Calculated properties

We ran r2SCAN+D3(BJ) on C10H10Cl4N2Pt [#12] (pressurized to 3 GPa) and found that its frequency of the lowest Γ-point optical mode (negative values denote imaginary frequencies) is 67.40 1/cm.
When Sc4CSb2 [I4/mmm] is calculated with r²SCAN, the volume is 20.9 Å³/atom.
We ran r²SCAN on Na2AuGaF6 [#12] (+0.5% (100) biaxial strain) and found that its average electron effective mass is 0.87 m_0.
When Sc3Ni [Cmcm] is calculated with PET-OMat-S (machine-learned potential), the E_form is -0.25 eV atom⁻¹.
When CsRbCd2Bi2 [#99] is calculated with r²SCAN, the E_form is -0.43 eV atom⁻¹.
We ran rVV10 on carbon diselenide [#136] (at 3 GPa, initial structure P41212) and found that its enthalpy relative to the P42/mnm phase is -0.27 meV atom⁻¹.
When SnGe3SSe3 [I4mm] is calculated with MACE-MPA-0 (machine-learned potential), the E_form is -0.25 eV atom⁻¹.
When CuC2N3 [Pnma] is calculated with MS-B86bl, the theoretical bandgap energy is 2.92 eV.
When MgSnGeO5 [C2/c] is calculated with vdW-DF-cx (remark: doubtful: it includes the strain energy of another functional's geometry), the E_form is -2.01 eV atom⁻¹.
We ran r2SCAN-L on C4H12Br2CuN20 [P4nc] and found that its magnetization M is 0.03 Bohr magnetons per atom.
When ScZr4TiGe4 [#83] (keeping the ScZr4TiSi4 lattice) is calculated with r2SCAN+SOC, the electronic density of states near the Fermi level (within about 0.2 eV) is 0.847 states/eV per atom.
We ran r²SCAN on Pb2H3Cl [P-3m1] (on the lattice of Pb2H3Br) and found that its theoretical minimum direct energy gap is 2.201 eV.
When Ag2HfBr5I [I4mm] is calculated with rev-vdW-DF2, the theoretical bandgap energy is 1.27 eV.
In the lab, unstrained TiCrP (P-62m) shows a volume of 12.96 Å³/atom (diffraction). When TiCrP [P-62m] (+0.8% biaxial strain in the (0001) plane) is calculated with PET-OMat-S (machine-learned potential), the volume is 12.9 Å³/atom.
When NiAgB2Cl8 [P-3m1] is calculated with GGA-PBEsol (remark: doubtful: the average over energy may be far from the value at the Fermi level itself, and can even change the other way), the electronic density of states near the Fermi level (within about 0.4 eV) is 0.247 states/eV per atom.
When Sc2GaAlN4 [I-4] (-3% uniaxial strain along [110]) is calculated with r²SCAN, the volume is 12.5 Å³/atom.
When Lu4Sc2CoO12 [#1] is calculated with r²SCAN, the E_form is -3.14 eV atom⁻¹.
When Sc4RhCu2In [#166] (shear strain of +3% between the [0001] and [1-100] directions) is calculated with r²SCAN, the theoretical bandgap energy is 0.00 eV.
When TiNb3B4 [Pmm2] is calculated with PET-OMat-S (machine-learned potential), the Voigt–Reuss–Hill shear modulus is 187.3 GPa, the aggregate Young's modulus Y (VRH) is 446.9 GPa, the ν_H is 0.193, the longitudinal acoustic velocity (polycrystalline average) is 8.528 km s⁻¹, the polycrystalline shear wave velocity is 5.260 km s⁻¹ and the elastic Debye temperature θ_D is 769.0 K.
We ran LDA on CdCoO2 [P4/nmm] (remark: not the ground state) and found that its magnetization M is 0.75 Bohr magnetons per atom.
We ran GGA-PBEsol on Cd4SnSiO8 [#10] (pressurized to 6 GPa) (remark: doubtful) and found that its harmonic mean of the directional hole effective masses is 4.860 m_0.
When Ag4Mg5Tl [#123] (+4.5% (001) biaxial strain) is calculated with r²SCAN, the reflectance (589 nm) is 84.04 %, the refractive index n (λ = 193 nm) is 0.544 and the Im(ñ) at 193 nm is 1.395.
Experimentally, Pt (fcc, Fm-3m) has a Debye temperature of 230 K. When platinum [#166] is calculated with CHGNet 0.3.0 (machine-learned potential), the elastic Debye temperature θ_D is 148.3 K.
When LiVPtZn [#216] is calculated with LDA, the incompressibility is 170 GPa.